Simulation summary

We ran DFT (PBE) on CuCoAl2 (space group P4/mmm) and found that its density of states within about 0.2 eV of the Fermi level is 0.515 states/eV per atom and its mean Fermi velocity is 4.641 10⁵ m/s.

When TaP (space group P-6m2, no. 187) is calculated with DFT (PBEsol) (remark: doubtful), the Drude plasma energy (in the basal plane) is 1.925 eV.

When CuTaO3 (space group R-3c, no. 167) is calculated with DFT (PBEsol), the formation energy is -2.09 eV/atom.

When NaCl-type ScAs is calculated with SevenNet-l3i5 (machine-learned potential) (remark: without LO-TO splitting), the highest zone-center phonon frequency is 229 cm-1.

We ran DFT (LDA) on MgPbSSe (space group R3m, no. 160) and found that its bulk modulus is 66 GPa.

When K2SbNbO6 (space group Pmm2) is calculated with HSE06@PBE, the calculated smallest direct gap is 3.166 eV.

We ran DFT (PBE) on Hf2SeSF4 (space group P4/mmm, no. 123) and found that its lattice constant a is 4.152 Å, its lattice constant c is 19.88 Å, its density is 5.272 g/cm³, its mean distance to the nearest neighbour is 2.178 Å, its shortest distance from S to its first shell of neighbours is 2.418 Å and its longest distance from S to its first shell of neighbours is 2.424 Å.

We ran DFT (PBE) on BaCaTi2O6 (space group P4/mmm, no. 123) (remark: doubtful) and found that its hole mass (harmonic mean over directions) is 1.762 m_e.

We ran DFT (PBEsol) on BaSrTi2O6 (space group Amm2, no. 38) (ε_[100] = +1%, uniaxial) and found that its lattice constant a is 7.923 Å, its lattice constant b is 5.571 Å, its lattice constant c is 5.582 Å, its density is 5.616 g/cm³, its mean distance to the nearest neighbour is 2.070 Å and its shortest distance from Ba to its first shell of neighbours is 2.745 Å.

We ran DFT (PBEsol) on Sr2Hf2SiCl5 (space group Immm) and found that its longest distance from Si to its first shell of neighbours is 2.536 Å.

We ran DFT (PBEsol) on SrSi2 (space group P6/mmm, no. 191) and found that its volume is 22.1 Å³/atom. Measurements on SrSi2 (P4332) find a volume of 23.04 Å³/atom (diffraction).

When CuSe (space group P42/mmc, no. 131) is calculated with DFT (LDA), the density of states within about 0.2 eV of the Fermi level is 0.338 states/eV per atom, the mean Fermi velocity is 7.615 10⁵ m/s, the elastic constant C11 is 105.8 GPa, the elastic constant C12 is 34.05 GPa, the elastic constant C13 is 76.82 GPa and the elastic constant C33 is 200.6 GPa.

We ran DFT (PBE) on Ba2SrTi3O9 (space group P3m1) (+1.5% biaxial strain in the (001) plane, other dimensions held) (remark: doubtful: the cells may differ in a second way, such as a distortion that only some of them made, so their differences needn't come from the stated change) and found that its energy relative to the unstrained cell is 3.949 meV/atom and its mean in-plane stress, positive in tension is 3.560 GPa.

When a 2D sheet of Bi2Se2Te (in-plane ε_xx = ε_yy = +1%) is calculated with HSE06@PBE, the ionization energy is 6.32 eV.

We ran MACE-MPA-0 (machine-learned potential) on InAl3O6 (space group R-3) (R-3 order with 12% unlike pairs) and found that its energy relative to the R3 order with 50% unlike pairs is 4.623 meV/atom.

We ran r2SCAN+D3(BJ) on PI3 (space group R-3) (-1.5% uniaxial strain along [1-100], other dimensions held) and found that its calculated smallest direct gap is 2.430 eV.

We ran DFT (PBEsol) on ordered Ta0.5Nb0.5C (space group P-6m2, no. 187) and found that its formation energy is -0.23 eV/atom.

We ran B3LYP on TiSiN2O (space group Cc, no. 9) and found that its calculated smallest direct gap is 4.127 eV.

We ran mBJ on ScCu2InO4 (space group P2/m) (-0.5% biaxial strain in the (001) plane) (remark: doubtful) and found that its hole mass (harmonic mean over directions) is 4.667 m_e.

When CeMg2Si2-type BaPd2As2 is calculated with DFT (LDA), the density of states within about 0.2 eV of the Fermi level is 0.435 states/eV per atom.

When Cu4InGa3O8 (space group P-3m1) is calculated with SevenNet-l3i5 (machine-learned potential), the elastic constant C44 is 28.70 GPa, the Poisson's ratio (Hill average) is 0.350, the longitudinal speed of sound in a polycrystal is 5.916 km/s, the transverse speed of sound in a polycrystal is 2.841 km/s and the elastic Debye temperature is 414.8 K.

When WMoSTe3 (space group Pmc21, no. 26) is calculated with rev-vdW-DF2, the longest distance from Te to its first shell of neighbours is 2.742 Å.

We ran DFT (LDA) on Fe2Co3Pt3 (space group P4mm, no. 99) (ε_[100] = +0.5%, uniaxial) and found that its net magnetic moment is 1.42 μB/atom.

We ran MACE-MPA-0 (machine-learned potential) on YCu2PS2 (space group I4/mmm, no. 139) (remark: without LO-TO splitting) and found that its highest zone-center phonon frequency is 286 cm-1.